Calculations on Sr2Pt2Al (space group Immm) (on the lattice of Sr2Pt2Sn) with r2SCAN yield a λ of 0.333 and an electron MFP at 300 K of 10.64 nm.
Calculations on B2 PdCu with PBEsol yield a λ of 0.115 and an electron MFP at 300 K of 26.99 nm.
With PBEsol, we obtain for ScAuZnAl (space group F-43m) (remark: doubtful: two programs disagree under PBEsol) a λ of 0.506.
With r2SCAN, we obtain for Y2HfIn2 (space group Immm) a λ of 0.526 and an electron MFP at 300 K of 2.558 nm.
Calculations on HfNb2Mo (space group Immm) with r2SCAN yield a λ of 0.759 and an electron MFP at 300 K of 3.834 nm.
With r2SCAN, we obtain for rock-salt tantalum monocarbide (remark: doubtful) a λ of 0.984 and an electron MFP at 300 K of 3.599 nm. Measurements on it find an electron–phonon coupling constant of 0.65 (rock salt, powder, by McMillan's formula, specific heat and Tc with McMillan formula).
Calculations on NbW (space group Cmmm) (pressure: 5 GPa) with r2SCAN yield a λ of 0.291 and an electron MFP at 300 K of 15.49 nm.
With r2SCAN, we obtain for WTaNbMo3 (space group Cmm2) a λ of 0.283 and an electron MFP at 300 K of 15.69 nm.